Computed values

Cd3ZnTeSe3 [R3m]
functional: SevenNet-0 (machine-learned potential)
volume: 29.7 Å³/atom

Al4InAs3Sb2 [Cm]
functional: GGA-PBEsol
volume: 26.3 Å³/atom

palladium (Pd)
functional: EAM (force field)
volume: 14.7 Å³/atom
lab value: volume 14.71 Å³/atom (diffraction)

monoclinic Sn4PbGeTe6 [C2/m]
functional: PET-OMat-S (machine-learned potential)
volume: 32.4 Å³/atom

orthorhombic Ba4SrCdO6 [Pmmm]
functional: SevenNet-l3i5 (machine-learned potential)
volume: 19.8 Å³/atom

cubic ordered Si0.5Sn0.375Ge0.125 [P-43m]
functional: GGA-PBE
volume: 26.4 Å³/atom

hexagonal indium(II) sulfide (InS) [P63/mmc]
functional: PBE+D3(BJ)
volume: 26.3 Å³/atom
lab value: InS (Pnnm): volume 23.29 Å³/atom (diffraction)

ScAl [R-3m]
functional: GGA-PBEsol
volume: 18.7 Å³/atom

tetragonal WGeSi [I4mm]
functional: GGA-PBE
volume: 14.6 Å³/atom

rhombohedral ordered Cd0.5Zn0.5Se [R3m]
functional: GGA-PBE
volume: 26.6 Å³/atom

trigonal LiIn2 [P-3m1]
functional: PET-OMat-S (machine-learned potential)
volume: 23.5 Å³/atom

zinc-blende Si0.5Ge0.5
functional: GGA-PBE
volume: 22.0 Å³/atom

orthorhombic AuCuSn2 [Imm2]
functional: MACE-MPA-0 (machine-learned potential)
volume: 21.7 Å³/atom

monoclinic cobalt(II) niobate (CoNb2O6) [C2/m]
functional: MACE-MPA-0 (machine-learned potential)
volume: 12.9 Å³/atom
lab value: CoNb2O6 (Pbcn): volume 11.32 Å³/atom (diffraction)

MgY2NiAg [Cmmm]
functional: PET-OMat-S (machine-learned potential)
volume: 22.5 Å³/atom

cubic TaV [Pm-3m]
functional: GGA-PBEsol
volume: 15.4 Å³/atom

tetragonal ordered CuS0.5Te0.5 [P4mm]
functional: PBE+D3(BJ)
volume: 18.3 Å³/atom

FeAsS [P21/c]
functional: GGA-PBE
remark: doubtful
volume: 14.6 Å³/atom
lab value: volume 14.62 Å³/atom (diffraction)

monoclinic magnesium metasilicate (MgSiO3) [C2/m]
functional: SevenNet-0 (machine-learned potential)
volume: 10.4 Å³/atom
lab value: MgSiO3 (Pbca): volume 10.42 Å³/atom (diffraction)

orthorhombic lead(II) selenide (PbSe) [Cmcm]
functional: rev-vdW-DF2
volume: 28.7 Å³/atom
lab value: PbSe (Fm-3m): volume 28.67 Å³/atom (298 K, diffraction)

rhombohedral GeCrTe3 [R-3]
functional: PBE+D3(BJ)
volume: 26.5 Å³/atom
lab value: volume 27.36 Å³/atom (270 K, diffraction)

monoclinic ScInGa3AlN6 [Cm]
functional: AM05
volume: 12.5 Å³/atom

TiSiO4 [F-43m]
functional: r²SCAN
remark: doubtful: the cell's symmetry or starting geometry may have kept it from a lower structure
volume: 20.5 Å³/atom

hexagonal CoPd [P-6m2]
functional: MEAM (force field)
volume: 13.2 Å³/atom

tetragonal CdSnHg2S4 [P4/mmm]
functional: GGA-PBEsol
volume: 20.9 Å³/atom

rhombohedral SrAg4As2 [R-3m]
functional: PET-MAD-S 1.6 (machine-learned potential)
volume: 21.1 Å³/atom

monoclinic ordered Ge1.5Sn1.5N4 [Pm]
functional: GGA-PBE
volume: 14.8 Å³/atom

tetragonal aluminium antimonide (AlSb) [I-4m2]
functional: GGA-PBEsol
volume: 22.7 Å³/atom
lab value: AlSb (F-43m): volume 28.86 Å³/atom (diffraction)

hexagonal Cu3Sn [P63/mmc]
functional: GGA-PBE
volume: 14.7 Å³/atom
lab value: Cu3Sn (Cmcm): volume 14.28 Å³/atom (293 K, diffraction)

rhombohedral BeSnAs2 [R3m]
functional: PET-OMat-S (machine-learned potential)
volume: 23.0 Å³/atom

orthorhombic Ti2NbVO8 [Immm]
functional: GGA-PBE
volume: 10.9 Å³/atom

rhombohedral Nb3MoO6 [R3]
functional: PET-OMat-S (machine-learned potential)
volume: 11.9 Å³/atom